First-principles data

At the rigid-ion Morse (force field) level, Ge2O8SiTi (Cmmm, No. 65) shows a cell volume per atom of 9.4 Å3/atom.
At the vdW-DF2 level, Pd6ScTi (P4/mmm, No. 123) ((001) biaxial strain, ε_∥ = +2%, ε_⊥ = 0) (remark: doubtful) shows a DOS within ~0.2 eV of E_F of 0.398 states/eV per atom.
At the r2SCAN+D3(BJ) level, S2Se2TiZr (P2/m, No. 10) ((100) plane strained biaxially by +1.5%) shows a strain energy of 4.545 meV atom⁻¹ and an avg. in-plane stress (+ = tension) of 2.248 GPa.
At the HSE06+D3(BJ) level, C4H6N2Te2Ge (Pmmn, No. 59) (under an applied pressure of 3 GPa) shows a calculated band gap of 2.85 eV.
According to MACE-MPA-0 (machine-learned potential), VPd3 (Pm-3m) has a polycrystalline shear modulus in the Voigt-Reuss-Hill approximation of 93.00 GPa, a Hill Young's modulus E_H of 237.5 GPa, an elastic constant C11 of 261.8 GPa, an elastic constant C12 of 135.0 GPa, an elastic constant C44 of 120.3 GPa and a Poisson's ratio (Hill) of 0.277. When VPd3 (I4/mmm) is measured, the shear modulus is 75.5 GPa (ultrasonic sound velocities at 10 MHz).
At the TM level, B4FePt3 (Pmm2, No. 25) shows a magnetic moment of 0.12 Bohr magnetons per atom.
According to DFT-PBEsol, AgBi (P63/mmc) has a cell volume per atom of 24.8 Å3/atom.
At the DFT-r2SCAN level, CHfSiTi (Pm, No. 6) ((100) plane strained biaxially by +3%) shows a DOS within ~0.2 eV of E_F of 0.387 states/eV per atom, a strain energy of 24.14 meV atom⁻¹ and an avg. in-plane stress (+ = tension) of 8.526 GPa.
According to DFT-r2SCAN, Co2NiSi2 (P3m1, No. 156) has a magnetic moment of 0.30 Bohr magnetons per atom.
At the PET-OMat-S (machine-learned potential) level, Ag2Co2CuNi (C2/m, No. 12) shows a bulk modulus of 133 GPa.
According to DFT-r2SCAN, Fe3Ni (P2/m, No. 10) has a magnetic moment of 2.24 Bohr magnetons per atom.
At the DFT-r2SCAN level, Pd6SbSc (P4/mmm, No. 123) ((100) plane strained biaxially by +1.2%) shows a lattice parameter c of 4.075 Å, a ρ_calc of 10.32 g cm⁻³, a mean nearest-neighbour distance of 2.773 Å, a minimum first-shell distance around Sb of 2.789 Å, a maximum distance from Sb to its first-shell neighbors of 2.869 Å and a strain perpendicular to the (100) plane of -0.963 %.
At the DFT-HSE06 level, CuHf2IrTi2 (P4/mmm, No. 123) ((001) plane strained biaxially by -3.6%) shows a DOS within ~0.2 eV of E_F of 0.397 states/eV per atom.
At the MACE-MPA-0 (machine-learned potential) level, Cd6OTe5 (P3m1, No. 156) shows a lowest zone-center optical phonon frequency (negative if imaginary) of -120.6 cm^-1.
According to HSE06+D3, CS2 (P42/mnm, No. 136) (under an applied pressure of 0.5 GPa) has a calculated direct band gap of 3.844 eV.
According to MS1, AgAu2In (I4/mmm, No. 139) (in the Au2CuIn lattice) has a calculated band gap of 0.00 eV.
According to DFT-HSE06, AsMgP (C222, No. 21) has a strong-absorption onset (α = 10 μm⁻¹) of 2.812 eV, a reflectivity at 589 nm of 28.33 %, a RI at 589 nm of 3.273, an extinction coefficient k at 589 nm of 0.088, a RI at 193 nm of 1.948 and an extinction coefficient k at 193 nm of 2.338.
At the DFT-PBEsol level, In3Ga4P4As3 (R3m) (-4.5% biaxial strain in the (0001) plane, other dimensions held) (remark: doubtful: the gap is so narrow that the bands may be inverted) shows an effective mass of electrons of 0.06 mₑ.
At the LAK level, CoPt (P-3m1, No. 164) ((0001) plane strained biaxially by -0.5%) shows a DOS within ~0.2 eV of E_F of 0.671 states/eV per atom, an average Fermi velocity of 4.905 10⁵ m/s, a near-E_F spin polarization of -46.69 %, a highest spin moment of any atom of 2.146 μB, a strain energy of 0.864 meV atom⁻¹ and an avg. in-plane stress (+ = tension) of -2.072 GPa. Experimentally, unstrained CoPt (CuAuI type, P4/mmm) has an ordered moment of 1.6 μB (for Co, atomically ordered).
At the RPA@r2SCAN level, Mo2RhTa3 (P4/mmm, No. 123) shows an enthalpy of formation of -0.29 eV per atom.
According to CHGNet 0.3.0+D3(BJ) (machine-learned potential), MgHgZn2Te4 (Amm2) (+2% biaxial strain in the (010) plane) has a cell volume per atom of 31.1 Å3/atom.
At the DFT-PBEsol level, HfSc2PdCu2Zn3 (Amm2) shows a DOS within ~0.2 eV of E_F of 0.740 states/eV per atom.
At the PET-OMAD-S (machine-learned potential) level, AlNb6Sb (Pm-3, No. 200) shows a cell volume per atom of 17.6 Å3/atom.
At the HSE06@PBE level, CSn (P63mc, No. 186) (uniaxially strained by +0.8% along [11-20]) shows a calculated direct band gap of 1.537 eV.
According to DFT-PBEsol, FeO6RuSr (P-31m, No. 162) (remark: not the ground state) has a cell volume per atom of 12.9 Å3/atom.
According to DFT-PBEsol, CrPd2Te4 (C2/m, No. 12) (moments aligned in the same direction) (remark: doubtful) has a magnetic moment of 0.35 Bohr magnetons per atom.
At the DFT-HSE06 level, GaPt2Pu2 (P4/mbm, No. 127) (remark: not the ground state) shows a DOS within ~0.2 eV of E_F of 0.511 states/eV per atom, a near-E_F spin polarization of 1.46 % and a highest spin moment of any atom of 4.729 μB.
According to DFT-r2SCAN, Ta2NiSi2 (P4/mbm) has a calculated band gap of 0.00 eV.
According to DFT-HSE06, Mo5Ge3 (I4/mcm) (+1.5% shear strain between [100] and [001]) has a DOS within ~0.4 eV of E_F of 0.482 states/eV per atom, a strain energy of 1.028 meV atom⁻¹ and a shear stress σ_s of 1.482 GPa.
At the r2SCAN+SOC level, Ga2Mg3Pd4 (P-3m1, No. 164) ((0001) plane strained biaxially by -1.2%) shows a DOS within ~0.2 eV of E_F of 0.342 states/eV per atom and an avg. in-plane stress (+ = tension) of -3.033 GPa.
According to DFT-PBEsol, CoRhTiTl (I-4m2, No. 119) (in the TiRhCoCd lattice) has a calculated band gap of 0.00 eV.
At the DFT-PBEsol level, F6Tl2W (P-3m1, No. 164) (in the Tl2CrF6 lattice) shows a mean nearest-neighbour distance of 2.150 Å and a mean bond length between the W site and its 6 nearest neighbours of 1.959 Å.